Simulation summary

formula & space group & system & theory & V/N [Å^3/atom] & experiment \\
\hline
HgInBr & F-43m & - & PBEsol & 33 & - \\
YN & P6_3/mmc & - & PBEsol & 17 & YN (Fm-3m): volume = 14.50 Å³/atom (diffraction) \\
VCrB2 & Amm2 & - & r2SCAN & 9 & - \\
K2AgSbO4 & I-4 & (001) in-plane biaxial strain of +2% & vdW-DF3-opt2 & 18 & - \\